PBEsol predicts that Rb3K2AgSb2 in R-3m (remark: doubtful) has a static permittivity of 13.7.
PBEsol gives LuMoO4Cl in P-1 (under biaxial strain of -1% in the (001) plane) a static permittivity of 9.3.
PBEsol predicts that In3Al4P7 in R3m has a static permittivity of 11.8.
r²SCAN gives Be4ZnCd3Se8 in P1 a static permittivity of 9.2.
r²SCAN gives Mg3ZnTi2O8 in R-3m a static permittivity of 10.8.
r²SCAN predicts that Sr4PoS3 in Pm-3m has a static permittivity of 14.7.
PBEsol gives RhAsS in P2_13 a static permittivity of 23.2.
r²SCAN gives Bi5SbWO12 in P1 (under biaxial strain of +4.5% in the (010) plane) a static permittivity of 35.8.
PBEsol gives LiLu2NbO6 in R3 (on the lattice of LiLa2NbO6) a static permittivity of 24.2.
PBEsol predicts that ScPO3 in R3m has a static permittivity of 9.3.
PBEsol predicts that LuBiO3 in R-3 (at 4 GPa) has a static permittivity of 25.3.
r2SCAN+D3(BJ)-ATM predicts that MgLuNO in Pmma has a static permittivity of 42.0.
r²SCAN predicts that BeZn2S3 in Imm2 has a static permittivity of 8.2.
r2SCAN+D3(BJ) gives BeAg2TiS4 in I-42m a static permittivity of 11.1.
r²SCAN gives Li7TaO6 in R3 (under biaxial strain of -1.5% in the (11-20) plane) a static permittivity of 11.7.
PBEsol gives MgZn2Se3 in Cmc21 a static permittivity of 9.0.
PBEsol predicts that Mg2PN3 in Cmc2_1 (+1% strain along [001], no Poisson relaxation) has a static permittivity of 9.7.
r²SCAN predicts that SiN2 in Pa-3 (-1% uniaxial strain parallel to [111]) has a static permittivity of 10.5.
PBEsol gives calcia (CaO) in P6_3/mmc a static permittivity of 14.0. Experimentally, CaO (Fm-3m) has a static permittivity of 11.1 (infrared dielectric response).
r²SCAN gives K3RbAu2P2 in Pm (remark: doubtful) a static permittivity of 12.1.
r²SCAN predicts that InSbF6 in C2/m has a static permittivity of 9.6.
SOGGA11 predicts that zinc-blende magnesium sulphide has a static permittivity of 6.7. In the lab, MgS (rock salt, Fm-3m) shows a static permittivity of 11.
r2SCAN+D3(BJ)-ATM gives Sr2CaI6 in P-62m a static permittivity of 14.0.
r²SCAN predicts that HP-Bi2O3 in P31c (-1.6% biaxial strain in the (10-10) plane) has a static permittivity of 43.0. When unstrained Bi2O3 (P21/c) is measured, the static permittivity is 18.2 (298 K, at 2 MHz).
r2SCAN+D3(BJ) predicts that boron nitride (BN) in F-43m (-1% uniaxial strain parallel to [001]) has a static permittivity of 6.9. In the lab, unstrained BN (cubic, F-43m) shows a static permittivity of 7.1 (300 K, IR reflectivity).
r²SCAN gives RbTlSe in R3m (on the lattice of RbTlS) a static permittivity of 9.0.
r2SCAN+D4 gives Cs2InCl5 in I4mm a static permittivity of 5.5.
PBEsol predicts that Be3HgTe4 in P-43m (remark: doubtful) has a static permittivity of 11.5.
r²SCAN gives TlMgAlCl6 in P312 a static permittivity of 8.4.
PBEsol gives K2NaP in F-43m (remark: doubtful) a static permittivity of 18.1.
r2SCAN+D3(BJ)-ATM gives ScAsO3 in R3m a static permittivity of 9.2.
r²SCAN predicts that CaGa4O7 in C2/c has a static permittivity of 10.1.